Calculated properties

crystal & space group & case & functional & remark & result & experimental value \\
\hline
H2 O2 V1 & P-3m1, #164 & - & r²SCAN+U & - & energy gain ΔE of the spin-spiral (SS) state vs. the lowest collinear state 0.6 meV per magnetic atom; turn angle per unit length of the magnetic spiral 837 ° per nm; spin-spiral period 4 Å; angular deviation δθ from collinearity for the nearest twisted spin pair in the magnetic spiral 60 ° & - \\
Ti3Zn2N & P4132 & double counting: fixed, bands: pbesol, kelvin: 600 & PBEsol+DMFT at 600 K with a fixed double counting, paramagnetic & - & DMFT gap in the paramagnetic phase 0.0 eV; effective mass enhancement from dynamical mean-field theory 1.30; Sommerfeld parameter γ per f.u. in dynamical mean-field theory (DMFT) 20.0 mJ/(mol K²); max. long-lived local moment mz (DMFT, PM phase) 0.30 μB; largest instantaneous local magnetic moment along one axis from DMFT 1.64 μB & - \\
Cl7 I1 S1 & P21/c, #14 & - & HSE06+D3 & - & computed band gap Eg 2.97 eV & - \\
spinel cadmium indium sulfide & - & - & DFT-r2SCAN & - & B0 74 GPa & bulk modulus = 78 GPa (powder, high-pressure X-ray diffraction) \\
Co10Be11Al5 intermetallic & P4/mmm, #123 & - & DFT-PBEsol & - & volume per atom 9.4 A^3/atom & - \\
La2Co2S5 (lanthanum cobalt sulfide) & C2/m, #12 & - & r²SCAN+rVV10 & - & density 4.26 g cm⁻³; decomposition energy ΔEd (compound minus competing phases) 173 meV/atom; cohesive energy 5.21 eV per atom & - \\
TlCu3Ti2Te5 & Cmcm & (041) surface & DFT-r2SCAN & perhaps lowered by a distortion & surface energy 0.15 J m⁻² & - \\
Al1 B1 F4 S1 & Fmm2, #42 & - & r²SCAN+rVV10 & - & density 2.41 g cm⁻³; decomposition energy ΔEd (compound minus competing phases) 107 meV/atom; cohesive energy 5.20 eV per atom & - \\
SrNiO2 (strontium nickel oxide) & Cmcm, #63 & (1 0 1) facet, treated as non-magnetic & r²SCAN+U & - & surface energy 1.11 J m⁻² & - \\
SrSnSe2 (strontium tin selenide) & P4/mmm, #123 & (2 1 0) facet & r²SCAN+rVV10 & - & surface energy 0.49 J m⁻² & - \\
GaGeO3 & P-31m & no spin & DFT-r2SCAN & - & computed minimum direct band gap 3.13 eV & - \\
MnWO4 & Cm & - & BEEF-vdW & - & density 6.93 g cm⁻³ & MnWO4 (huebnerite, P2/c): density = 7.18 g/cm³ \\
MoCo intermetallic & P4/mmm, #123 & (1 1 0) facet & DFT-r2SCAN & - & WF 4.39 eV & - \\
Bi2FePdO6 (bismuth iron palladium oxide) & Pc, #7 & - & r²SCAN+U+rVV10 & - & volume per atom 12.8 A^3/atom & - \\
Co1 Si1 Te4 & P4/mmm, #123 & - & r²SCAN+rVV10 & - & density 6.48 g cm⁻³; decomposition energy ΔEd (compound minus competing phases) 266 meV/atom; cohesive energy 3.21 eV per atom; total DOS at the Fermi energy 0.55 per eV per atom & - \\
MgMn2Pd3 intermetallic & P2/m, #10 & - & DFT-r2SCAN & - & volume per atom 15.1 A^3/atom & - \\
Tl4TiO4 (thallium titanium oxide) & P21/c, #14 & - & r²SCAN+rVV10 & - & computed minimum direct band gap 2.26 eV & - \\
VO(PO4) & P4/n & - & DFT-HSE06 & - & computed minimum direct band gap 3.37 eV & - \\
MgTiNb2 & P4/nmm & - & DFT-r2SCAN & - & volume per atom 19.1 A^3/atom & - \\
Ge1 S6 Si1 Sn1 & P1, #1 & - & r²SCAN+rVV10 & - & density 3.28 g cm⁻³; decomposition energy ΔEd (compound minus competing phases) 6 meV/atom; cohesive energy 3.98 eV per atom & - \\
CuPtMo2S6 (copper platinum molybdenum sulfide) & P-3m1, #164 & - & r²SCAN+rVV10 & - & enthalpy of formation -0.71 eV per atom & - \\
Mg3 N2 Se2 V1 & Pc, #7 & - & r²SCAN+rVV10 & the magnetic order is undecided & largest local moment 1.26 μB; magnetisation μ0M 0.09 T; absolute spin polarisation at the Fermi level 100 %; energy gain of the FM state over the most stable alternative spin configuration 0.0 meV per magnetic atom & - \\
magnesium selenide & I4/mcm, #140 & - & DFT-r2SCAN & - & enthalpy of formation -1.36 eV per atom & MgSe (rocksalt, Fm-3m): formation enthalpy = -272.3 kJ/mol, or -1.411 eV/atom (298 K) \\
YFe2Ge2 (yttrium iron germanide) & I4/mmm, #139 & - & DFT-r2SCAN & - & density 6.87 g cm⁻³; decomposition energy ΔEd (compound minus competing phases) -27 meV/atom; cohesive energy 4.72 eV per atom; total DOS at the Fermi energy 0.32 per eV per atom & - \\
Cu4 O10 Si3 & I41/amd, #141 & - & r²SCAN+U & - & B0 103 GPa & - \\
Ga1 N1 O4 Sn1 & Pc, #7 & - & r²SCAN+rVV10 & - & density 5.22 g cm⁻³; decomposition energy ΔEd (compound minus competing phases) 54 meV/atom; cohesive energy 4.82 eV per atom & - \\
GaMo3O6 (gallium molybdenum oxide) & P1, #1 & - & DFT-r2SCAN & - & volume per atom 12.0 A^3/atom & - \\
Sr2PdPt intermetallic & Amm2, #38 & - & r²SCAN+rVV10 & - & energy release (−ΔE) on reactive uptake of N2 2.54 eV per molecule & - \\
Mn4 Nb1 Sb1 Sn1 Ti1 (2 1 1) surface & P4/mmm, #123 & - & DFT-r2SCAN & - & surface energy 1.35 J m⁻² & - \\
MgZnBe4N4 & C2/m & - & DFT-r2SCAN & - & volume per atom 7.6 A^3/atom & - \\
As1 Fe1 Ge3 Ni3 & Pm, #6 & - & DFT-r2SCAN & - & enthalpy of formation -0.19 eV per atom & - \\
Mn4FeGe (manganese iron germanide) & Cmmm, #65 & - & DFT-r2SCAN & - & B0 105 GPa & - \\